DFT results

rhombohedral AuCoMg$_4$Li$_2$ (space group R-3m, #166), -2.4% [0001] uniaxial strain by MACE-MPA-0 (machine-learned potential) → volume per atom 16.6 Å3/atom
Cu2ZnGeTe4 (space group I-42m), +2% biaxial strain in the (100) plane by PET-OMat-S (machine-learned potential) → volume per atom 28.5 Å3/atom
Mn7OsRu8Sn8 (space group I4/mmm) by PBE → volume per atom 18.0 Å3/atom
monoclinic Fe$_2$GeS$_2$Se (space group Pc, #7), -2.4% [001] uniaxial strain by PET-OMAD-S (machine-learned potential) → volume per atom 13.9 Å3/atom
GeS2 (space group Ibam) by PET-OMat-S+D3(BJ) (machine-learned potential) (remark: doubtful: it relaxed to a cell whose proportions differ from the given one's by over 8%) → volume per atom 25.7 Å3/atom [experimental value: GeS2 (I-42d): volume = 22.88 Å³/atom (diffraction)]
Ta3V3GaGe (space group R3), at 20 GPa by PBEsol → volume per atom 13.8 Å3/atom
monoclinic BiAuNa$_4$S$_4$ (space group C2/m, #12) by PBEsol → volume per atom 24.0 Å3/atom
Ga3AlSb4 (space group P3m1) by r²SCAN → volume per atom 29.0 Å3/atom